[HSE06@PBE] Ta2O5 (C2/m), started as C2: computed smallest direct gap = 5.137 eV; vs experiment: Ta2O5 (Amm2): band gap 4.0 eV (powder, diffuse reflectance)
[GW (G0W0@PBE)] cubic aluminum arsenide (No. 216), with the lattice vectors of AlP: computed smallest direct gap = 3.802 eV; vs experiment: unstrained AlAs (F-43m): smallest direct gap 3.1 eV
[DFT (PBEsol)] monoclinic Cd3HgSe4 (No. 8) (remark: doubtful: the gap is so narrow that the bands may be crossed or inverted): computed smallest direct gap = 0.134 eV
[HSE06 hybrid DFT] cubic strontium magnesium tungstate: computed smallest direct gap = 4.198 eV; vs experiment: Sr2MgWO6 (I4/m): optical gap 3.6 eV (at room temperature, from the onset of optical absorption)
[PBE+D3(BJ)] monoclinic Pb4ICl7 (No. 6): computed smallest direct gap = 3.116 eV
[HSE06 hybrid DFT] bismuth tellurochloride, two-dimensional crystal: computed smallest direct gap = 2.736 eV
[DFT (PBEsol)] calcite-type indium borate (No. 167): computed smallest direct gap = 3.328 eV
[GW (G0W0@PBE)] rutile-type zirconia: computed smallest direct gap = 5.204 eV; vs experiment: ZrO2 (monoclinic, P21/c): smallest direct gap 5.3 eV (electron energy loss spectroscopy)
[DFT (PBE)] SiGe (C2/m), -1.5% biaxial strain in the (100) plane: computed smallest direct gap = 0.754 eV
[DFT (PBE)] orthorhombic SnGeO4 (No. 65), under uniaxial strain of +1.6% in the [100] direction: computed smallest direct gap = 0.540 eV
[r2SCAN meta-GGA] rhombohedral MnZnO3 (No. 155), under biaxial strain of +3% in the (0001) plane: computed smallest direct gap = 1.849 eV
[HSE06 hybrid DFT] monoclinic NaPS3 (No. 12): computed smallest direct gap = 3.235 eV
[HSE06@PBE] rhombohedral GaAlAsSb (No. 160), under biaxial strain of +1.5% in the (0001) plane: computed smallest direct gap = 0.906 eV
[HSE06@PBE] β-Ga2O3 (C2/m), +3% biaxial strain in the (001) plane, other dimensions held: computed smallest direct gap = 3.072 eV; vs experiment: unstrained Ga2O3 (β, C2/m): smallest direct gap 4.9 eV (ARPES)
[PBEsol+D3] tetragonal KLaSn2O6 (No. 123): computed smallest direct gap = 1.791 eV
[RPBE] tetragonal thallium tetrafluoroaluminate (No. 123), under uniaxial strain of +1.5% in the [001] direction: computed smallest direct gap = 4.471 eV
[r2SCAN meta-GGA] tetragonal YInF6 (No. 123), under biaxial strain of +0.75% in the (110) plane: computed smallest direct gap = 5.751 eV
[DFT (PBE)] Cs2ZrCl3I3 (R3m): computed smallest direct gap = 2.095 eV
[HSE06 hybrid DFT] tetragonal ScGaAlN3 (No. 107), under biaxial strain of -1% in the (001) plane: computed smallest direct gap = 1.957 eV
[DFT (PBEsol)] tetragonal Ti3Pt3Ge2Si (No. 119), under biaxial strain of +4.5% in the (001) plane: computed smallest direct gap = 0.895 eV
[PBE0] Cu2S (P43212): computed smallest direct gap = 2.580 eV; vs experiment: Cu2S (γ): smallest direct gap 1.83 eV (film, 300 K, transmission and reflection)
[HSE06@PBE] Mg6Sb3As (R-3m), at 3 GPa: computed smallest direct gap = 0.823 eV
[DFT (PBEsol)] AgBiPCl, two-dimensional crystal, +2% in-plane biaxial strain: computed smallest direct gap = 0.838 eV
[HSE06@PBE] orthorhombic Pb3SeO6 (No. 63), pressure: 3 GPa: computed smallest direct gap = 2.965 eV
[PBE+D3(BJ)] demicheleite-(Cl) (BiSCl) (Pnma), +1% biaxial strain in the (001) plane: computed smallest direct gap = 1.850 eV; vs experiment: unstrained BiSCl (SbSI type, Pnma): band gap 1.89 eV
[GW (G0W0@PBE)] hexagonal CsInO2 (No. 194): computed smallest direct gap = 3.349 eV
[revPBE] SnO2 (P63/mmc): computed smallest direct gap = 1.679 eV; vs experiment: SnO2 (P42/mnm): band gap 3.6 eV (n-type)
[DFT (PBE)] B2PN, two-dimensional crystal, uniaxial strain of -0.8% parallel to the shortest primitive vector: computed smallest direct gap = 1.689 eV
[HSE06 hybrid DFT] TiSiC2 (P3m1): computed smallest direct gap = 1.688 eV
[HSE06 hybrid DFT] Tl2BiSbTe4 (C2/m): computed smallest direct gap = 0.393 eV
[GW (G0W0@LDA)] cubic perovskite rubidium zinc fluoride (No. 221): computed smallest direct gap = 8.814 eV
[DFT (PBE)] phenacite-type germanium nitride, under uniaxial strain of +1.6% in the [0001] direction: computed smallest direct gap = 1.806 eV